HSE06@PBE predicts that CdZnSSe in Pmm2 (+1.6% biaxial strain in the (001) plane, other dimensions held) has a computed smallest direct gap of 1.674 eV. In experiments on Cd0.5Zn0.5S0.5Se0.5 (wurtzite, P63mc), the band gap is 2.43 eV (film, 300 K, optical transmission).